Calculated properties

Formula & Symmetry & observed & Method & Average volume per atom [Å3/atom] \\
\hline
rock-salt SrS & Fm-3m & volume = 27.27 Å³/atom (diffraction) & PET-MAD-S 1.6 (machine-learned potential) & 28 \\
MgGeSbAs & #24 & - & DFT (LDA) & 27 \\